As measured, Fe0.5Ni0.5 (alloy, Fm-3m) has a saturation moment per atom of 1.69 μB (experimental value quoted from Swartzendruber et al.). With PBEsol, we obtain for FeNi (Pm-3m, No. 221) a net magnetic moment μ of 1.7 Bohr magnetons per atom.

Experimentally, YAlO3 (perovskite, Pnma) has a formation enthalpy of -1813.4 kJ/mol, or -3.7589 eV/atom (298 K). Calculations on YAlO3 (R-3c) with r2SCAN (remark: doubtful: it includes the strain energy of another functional's geometry) yield a formation enthalpy of -3.7 eV atom⁻¹.

With r2SCAN, we obtain for Ga2In2SeTe3 (Pmm2, No. 25) a longest center-to-vertex distance in the Ga coordination polyhedron of 3.047 Å.

With HSE06, we obtain for Al8P7As (Cm) a calculated direct band gap of 2.248 eV.